Computed values

In the lab, RbAlO2 (Fd-3m) shows a volume of 15.47 Å³/atom (diffraction). According to SevenNet-0+D3(BJ) (machine-learned potential), rubidium aluminate (Fd-3m) has an atomic volume of 16 Å^3/atom.
At the PBEsol level, the (100) surface of PtNiGe2 (Pmn21) (5.4 Å film) shows a WF of 4.7 eV.